Computed values

Compound, Symmetry, Case, Functional, Remark, Result, experimental value
tetragonal RbNaMg2P2, "P4mm, no. 99", "As(P) (site 2 of 2), 6.25% As-doped", DFT-HSE06, -, calculated width of the largest electronic gap close to EF 1.874 eV; calculated E_LUMO − E_HOMO 1.874 eV, -
orthorhombic magnesium tetraboride (MgB4), "Pnma, no. 62", "Se(B) (5-fold site), substitution level 1/32", DFT-HSE06, -, calculated width of the largest electronic gap close to EF 0.719 eV; calculated E_LUMO − E_HOMO 0.000 eV, -
zinc-blende InSb, F-43m, -, DFT-HSE06, -, calculated width of the largest electronic gap close to EF 0.435 eV; calculated E_LUMO − E_HOMO 0.435 eV, "band gap 0.17 eV (zincblende, 300 K)"
tin sesquioxide (Sn2O3), -, "Sb(Sn) (6-fold site) in a sheet, substitution level 1/12", HSEsol, -, calculated width of the largest electronic gap close to EF 1.200 eV; calculated E_LUMO − E_HOMO 1.003 eV; cell spin magnetic moment 1 μB; maximum local spin moment 0.186 μB, -
monoclinic ordered Sn0.75Ge0.25O2, "Cm, no. 8", "neutral Vac(Sn) (site 1 of 3), supercell size: 36 atoms", DFT-HSE06, -, calculated width of the largest electronic gap close to EF 1.044 eV; calculated E_LUMO − E_HOMO 0.686 eV; cell spin magnetic moment 4 μB; maximum local spin moment 0.764 μB, -
orthorhombic ordered MgS0.25Te0.75, "Pmm2, no. 25", "neutral Vac(Te) (site 1 of 2), supercell size: 32 atoms", HISS, -, calculated width of the largest electronic gap close to EF 2.117 eV; calculated E_LUMO − E_HOMO 2.117 eV, -
monoclinic Mg2Cd4S5Se, "Cm, no. 8", -, DD-r2SCANH, -, calculated width of the largest electronic gap close to EF 3.430 eV; calculated E_LUMO − E_HOMO 3.430 eV, -
orthorhombic HfGeSi2O8, "Cmm2, no. 35", "N(O) (next to 1 Ge, 1 Hf and 1 Si), substitution level 1/16", TM, doubtful, calculated width of the largest electronic gap close to EF 1.862 eV, -
triclinic BaPdI4O12, "P1, no. 1", -, HSE12s, -, calculated width of the largest electronic gap close to EF 4.439 eV; calculated E_LUMO − E_HOMO 4.439 eV, band gap 1.97 eV (UV-vis diffuse reflectance)
trigonal Sn2GeS3Se3, "P3m1, no. 156", -, r2SCAN+D3(BJ), -, calculated width of the largest electronic gap close to EF 0.471 eV; calculated E_LUMO − E_HOMO 0.471 eV, -
monoclinic strontium orthogermanate (Sr2GeO4), "P21/m, no. 11", "neutral F(i), supercell size: 28 atoms", AK13, -, calculated width of the largest electronic gap close to EF 4.886 eV; calculated E_LUMO − E_HOMO 1.104 eV, -
Ag6TeO6, R-3, "neutral Cu interstitial, 26-atom cell", DFT-HSE06, -, calculated width of the largest electronic gap close to EF 0.372 eV; calculated E_LUMO − E_HOMO 0.000 eV, -
La2HfO5, Cmcm, -, HISS, -, calculated width of the largest electronic gap close to EF 5.777 eV; calculated E_LUMO − E_HOMO 5.777 eV, -
AgInTe2, I-42d, -, DD-r2SCANH, -, calculated width of the largest electronic gap close to EF 1.110 eV; calculated E_LUMO − E_HOMO 1.110 eV, band gap 0.96 eV
triclinic Cd3HgZn2Te6, "P1, no. 1", "Br(Te) (site 6 of 6), substitution level 1/18", DFT-HSE06, -, calculated width of the largest electronic gap close to EF 1.268 eV; calculated E_LUMO − E_HOMO 0.000 eV, -
ScGa2N3, Cmc21, "Ge substituting for Ga (site 2 of 2), 1 in 8", vdW-DF-cx, -, calculated width of the largest electronic gap close to EF 2.303 eV; calculated E_LUMO − E_HOMO 0.000 eV, -
orthorhombic Rb7Au5O2, "Immm, no. 71", "N(O), substitution level 1/4", M08-SO, "doubtful: the cells may differ in a second way, such as a distortion that only some of them made, so their differences needn't come from the stated change", calculated width of the largest electronic gap close to EF 2.490 eV; calculated E_LUMO − E_HOMO 2.490 eV, -
tetragonal Ag3CuCl4, "I-42m, no. 121", "Mn(Cu), substitution level 1/4", RS-DDH, "doubtful: the moment doesn't fit the electron count, so bands are partly filled on this k-mesh", calculated width of the largest electronic gap close to EF 1.570 eV; calculated E_LUMO − E_HOMO 0.000 eV; cell spin magnetic moment 5.25 μB; maximum local spin moment 4.503 μB, -
orthorhombic Zn2MnPN4, "Fmm2, no. 42", "Sn(P), substitution level 1/4", PBE0, doubtful, calculated width of the largest electronic gap close to EF 0.748 eV; cell spin magnetic moment 0.250 μB; maximum local spin moment 3.906 μB, -
chalcopyrite copper gallium diselenide, "I-42d, no. 122", "Tl(Ga), 10% Tl-doped", DFT-r2SCAN, -, calculated width of the largest electronic gap close to EF 0.341 eV; calculated E_LUMO − E_HOMO 0.341 eV, "undoped CuGaSe2 (chalcopyrite, I-42d): band gap 1.7 eV (direct)"
monoclinic ScIn6GaN8, "C2/m, no. 12", "neutral Sc(In) (site 3 of 3), supercell size: 32 atoms", M05-2X, -, calculated width of the largest electronic gap close to EF 4.887 eV; calculated E_LUMO − E_HOMO 4.887 eV, -
Cu2CdGeS2Te2, C2, "Bi substituting for Cd, 1 in 4", r2SCAN+D3(BJ)-ATM, -, calculated width of the largest electronic gap close to EF 0.210 eV; calculated E_LUMO − E_HOMO 0.000 eV, -
orthorhombic In7P3As4, "Imm2, no. 44", "neutral Cu(i), supercell size: 28 atoms", DFT-HSE06, -, calculated width of the largest electronic gap close to EF 0.548 eV; calculated E_LUMO − E_HOMO 0.000 eV, -
SnGeO4, Cmmm, -, DFT-HSE06, -, calculated width of the largest electronic gap close to EF 2.974 eV; calculated E_LUMO − E_HOMO 2.974 eV, -